## AuLaSb2 (P4/nmm, no. 129), (100) face, 4.4 Å film
PBEsol results
remark: doubtful
work function: 4.02 eV

## delafossite CoPtO2, (11-20) face, 8.4 Å film
PBEsol results
work function: 4.61 eV

## SnZrS2Se2 (P2/m, no. 10), 2D slab, 1 layer
rev-vdW-DF2 results
work function: 6.30 eV

## CuCo (P63/mmc, no. 194), (10-10) face, 6.5 Å film
PBEsol results
work function: 4.21 eV

## iridium dioxide (IrO2) (P42/mnm, no. 136), (001) face, 4.7 Å film
LDA results
work function: 4.61 eV

## iron rhodium (FeRh), slab model of the (110) surface, about 8 Å thick
r²SCAN results
work function: 4.82 eV

## TiMgSnTe4 (R3m, no. 160), 2D slab, 2 layers
rVV10 results
remark: doubtful
work function: 5.01 eV

## C14 Laves phase Mg2Ba, (10-10) face, 17.0 Å film
PBEsol results
work function: 2.46 eV

## ZnCu (R-3m, no. 166), (11-20) face, 6.5 Å film
LDA results
work function: 4.66 eV

## half-Heusler FeTaSb (F-43m, no. 216), (110) face, 6.2 Å film
r²SCAN results
work function: 4.18 eV

## 3R-niobium disulphide, 2D slab, 3 layers
rVV10 results
work function: 6.26 eV

## MoTe2 (P21/m), sheet, 2 layers
LDA results
work function: 4.80 eV
measured: MoTe2 (1T' (monoclinic), P21/m): work function 4.5 eV (film, UPS)

## Sn2Mg2As3 (R3m, no. 160), (11-20) face, 10.1 Å film
r²SCAN results
work function: 4.24 eV

## MoWNbSi6 (Fmm2, no. 42), (100) face, 4.6 Å film
r²SCAN results
work function: 4.19 eV

## InCuAg2 (I-4m2, no. 119), (100) face, 8.1 Å film
PBE+D3(BJ) results
work function: 4.24 eV

## Cu2Ni (Immm, no. 71), (100) face, 6.2 Å film
r²SCAN results
work function: 4.51 eV

## WCrB2 (Amm2, no. 38), (010) face, 6.1 Å film
rVV10 results
remark: doubtful
work function: 4.98 eV

## B2 AlIr, (110) face, 8.4 Å film
PBE results
work function: 5.15 eV

## NbScC2 (R-3m, no. 166), (11-20) face, 7.9 Å film
PBEsol results
work function: 3.82 eV

## titanium nitride iodide (TiNI), substitutional sulfur on the nitrogen site (S_N) in a sheet, 1 in 8
PBEsol results
remark: doubtful
work function: 4.84 eV

## ZrHfS3Te (Cm, no. 8), 2D slab, 1 layer
PBE+D3(BJ) results
remark: doubtful
work function: 4.96 eV

## HfZrCN (P3m1), (11-20) surface, 9.6 Å film
PBEsol results
work function: 3.55 eV

## gallium (Ga) (Cmce, no. 64), (010) face, 3.8 Å film
PBEsol results
work function: 4.12 eV
measured: Ga (Cmce): work function 4.2 eV (metallic)

## 2H-tantalum(IV) sulfide, 2D slab, 3 layers
PBE results
work function: 5.97 eV
measured: TaS2 (P63/mmc): work function 5.6 eV

## FeB-type LaSi (Pnma), (010) surface, 6.0 Å film
WC results
work function: 2.73 eV

## TaNbN2 (P-6m2), (11-20) surface, 7.3 Å film
LDA results
work function: 4.49 eV

## molybdenum (Mo), slab model of the (110) surface, about 9 Å thick, with Ti for the outermost Mo
LDA results
work function: 4.76 eV

## CrB-type YGe (Cmcm, no. 63), (010) face, 21.5 Å film
SCAN results
work function: 2.62 eV

## MoHfN2 (P-6m2, no. 187), (11-20) face, 3.6 Å film
PBE results
work function: 3.08 eV

## titanium oxybromide (TiOBr) (Pmmn, no. 59), 2D slab, 1 layer
vdW-DF-C09 results
work function: 4.67 eV

## Nb2BP (P63/mmc, no. 194), (11-20) face, 8.4 Å film
PBEsol results
work function: 4.13 eV

## LiPt (P-6m2), (11-20) surface, 4.1 Å film
PBE results
work function: 4.07 eV